| compound | symmetry | system | theory | result | experimental value |
|---|---|---|---|---|---|
| C54 titanium digermanide | - | (010) surface plane, 10.8 Å film | DFT (PBEsol) | WF 4.63 eV | - |
| ordered PdGe₀.₂₅Si₀.₇₅ | #6 | - | DFT (PBEsol) | ΔE_f -0.59 eV per atom | - |
| ferroelectric LiNbO3 | R3c | - | PET-MAD-S 1.6 (machine-learned potential) | V/N 10.5 Å³/atom | volume = 10.62 Å³/atom (300 K, diffraction) |
| orthorhombic molybdenum hemicarbide | - | (010) surface plane, 9.0 Å film | DFT (PBEsol) | mean nearest-neighbour (NN) spacing 2.065 Å; vertical distance between the film's topmost and bottommost nuclei 7.601 Å; shortest interatomic distance 2.021 Å | - |
| rock-salt MgSe | Fm-3m | As substituting for Se, 1 in 16 | DFT (PBEsol) | substitution energy 2.60 eV | - |
| L11 PtCu | R-3m | Ag substituting for Cu, 25% Ag | DFT (PBEsol) | unit-cell parameter a 2.722 Å; unit cell dimension c 13.13 Å; average nearest-neighbor distance at the 12-coordinate dopant site 2.708 Å; ΔV_atom/V_atom 4.285 % | - |
| In₅Ta₆ | #194 | - | DFT (PBE) | unit-cell parameter a 9.464 Å; unit cell dimension c 5.702 Å; ρ 12.46 g/cm3; mean nearest-neighbour (NN) spacing 2.855 Å; average bond length from Ta to its 11 closest atoms 3.001 Å | - |
| SnTi₂ | #194 | - | PET-OMAD-S (machine-learned potential) | V/N 17.7 Å³/atom | volume = 17.81 Å³/atom (diffraction) |